How well do first-principles methods describe Fe7Sb10O18Br8 (P-1)?

Volume
- calculated, r2SCAN+U+rVV10: 18.82 Å³/atom
- measured: 18.91 Å³/atom (293 K, diffraction)